DFT results

| compound | symmetry | case | experiment | theory | remark | result |
|---|---|---|---|---|---|---|
| MoFePt2 | No. 123 | - | - | MACE-MPA-0 (machine-learned potential) | - | formation energy from the elements -0.28 eV/atom |
| Sb2Te3 | No. 166 | - | volume 31.97 Å³/atom (302 K, diffraction) | PBE+D3(BJ) | - | average volume per atom 31.2 Å³ per atom |
| BiFe2AlO6 | No. 146 | - | - | PBE | doubtful | calculated max. energy gap near E_F 0.525 eV; calculated ε(lowest unoccupied) − ε(highest occupied) 0.525 eV |
| ordered W0.5Mo0.5Si2 | No. 67 | - | - | PET-OMat-S (machine-learned potential) | - | bulk modulus 209 GPa |
| WSSe | - | Cr substitutional on W in a sheet, Cr doping level: 8.33% | - | PBE | doubtful | EA 3.60 eV |
| ordered GeS0.5Te0.5 (010) surface | No. 8 | 6.0 Å thick layer | - | PBEsol | - | calculated lowest direct bandgap 1.041 eV |
| α-Si3N4 | No. 159 | - | optical gap 5.6 eV (powder, diffuse reflectance edge) | mBJ | - | calculated max. energy gap near E_F 6.162 eV; calculated ε(lowest unoccupied) − ε(highest occupied) 6.162 eV |
| Al2PN | No. 115 | - | - | LAK | doubtful: so small a gap may close between the k-points | calculated E_g 0.08 eV |
| Ag4Cu3Al | Pmm2 | Cd substituting for Ag (next to 10 Ag and 2 Cu), 25% Cd | - | LDA (VWN) | - | density of states within about 0.4 eV of the Fermi energy 0.309 states/eV per atom |
| Mg2CdZnO4 | P3m1 | - | - | PBE | - | direction-averaged hole mass m_h (harmonic mean) 1.081 m0; Voigt–Reuss–Hill shear modulus 36.27 GPa; Young's modulus (Voigt–Reuss–Hill average) 98.02 GPa; second-order elastic constant C11 157.7 GPa; second-order elastic constant C12 83.85 GPa |
| Sn3Ge4Si5 | No. 156 | neutral Si on the Ge site (site 2 of 4), 36-atom simulation cell, with respect to the elemental phases | - | r2SCAN | - | ΔE_f 0.09 eV |
| D019 YAl3 | P63/mmc | Sn substituting for Al, 1 in 18 | - | PBEsol | - | ΔE_sub 0.00 eV |
| TiNiSi4 (101) surface | No. 123 | 12.6 Å thick layer | - | MACE-MPA-0 (machine-learned potential) | - | surface formation energy 1.27 J m-2 |
| InGaSSe | No. 160 | ultrathin sheet, 2 layers thick | - | PBE+D3(BJ) | doubtful | EA 4.63 eV |
| YCI | - | N substituting for C in a sheet, 25% N | - | r2SCAN | - | density of states within about 0.4 eV of the Fermi energy 0.170 states/eV per atom |
| BaPb3 (0001) surface | No. 166 | 5.7 Å thick layer | - | PBE | - | WF 2.72 eV |
| rocksalt YN (001) surface | No. 225 | 9.7 Å thick layer | bulk YN (Fm-3m): smallest direct gap 1.45 eV (powder, optical absorption edge) | HSE06@PBE | - | calculated lowest direct bandgap 1.358 eV |
| Ag2ZnSiSe4 | I-4 | (100) surface, 15.0 Å film | - | PBE | - | calculated E_g 1.06 eV |
| 1T-TiSe2 | No. 164 | ultrathin sheet, 5 layers thick | - | optB88-vdW | - | density of states within about 0.2 eV of the Fermi energy 0.284 states/eV per atom |
| HfWO5 | No. 51 | neutral Hf on the W site, 28-atom host supercell | - | PBEsol | - | calculated max. energy gap near E_F 1.345 eV; calculated ε(lowest unoccupied) − ε(highest occupied) 0.000 eV |
| ordered Ta0.2Nb0.8Ru | No. 12 | - | - | SevenNet-0 (machine-learned potential) | - | Voigt–Reuss–Hill shear modulus 12.75 GPa; Young's modulus (Voigt–Reuss–Hill average) 37.47 GPa; Hill-averaged Poisson ratio 0.470; longitudinal sound velocity v_l (polycrystalline) 4.550 km s⁻¹; polycrystalline transverse sound velocity 1.085 km s⁻¹; Debye temperature (elastic) 145.7 K |
| In4Se3S | Cm | - | - | PBE+D3(BJ) | - | average interlayer spacing 8.256 Å |
| Fe2CoNi | P4/mmm | (110) surface, 5.1 Å film | - | PBE | - | calculated E_g 0.00 eV |
| MgNi2Ga | No. 225 | - | - | PBEsol | - | average volume per atom 12.5 Å³ per atom |
| AgAl | No. 187 | - | - | PBE | - | density of states within about 0.4 eV of the Fermi energy 0.233 states/eV per atom |
| SnGe2Sb6Te12 | - | ultrathin sheet | - | PBE | - | EA 4.23 eV |
| CdCu3S4 | No. 156 | - | - | PBEsol | - | density of states within about 0.4 eV of the Fermi energy 0.644 states/eV per atom |
| Nb2CS2 | - | N substitutional on C in a sheet, N doping level: 25% | - | vdW-DF-cx | - | density of states within about 0.4 eV of the Fermi energy 0.261 states/eV per atom |
| IrNiSi2 | No. 26 | - | - | MACE-MPA-0 (machine-learned potential) | without LO-TO splitting | highest Γ-point phonon frequency 403 cm-1 |
| BaSrZrTiO6 | No. 25 | - | - | PBEsol | - | highest Γ-point phonon frequency of the simulation cell 776.9 cm-1 |
| W2MoSi6 | C2/m | (100) surface, 3.9 Å film | - | r2SCAN | - | mean nearest-neighbour (NN) spacing 2.426 Å; distance between the top and bottom atomic planes of the slab 2.788 Å; shortest interatomic distance 2.295 Å |
| ordered AlP0.75As0.25 | No. 38 | - | - | GW (G₀W₀@PBE) | - | calculated E_g 2.05 eV |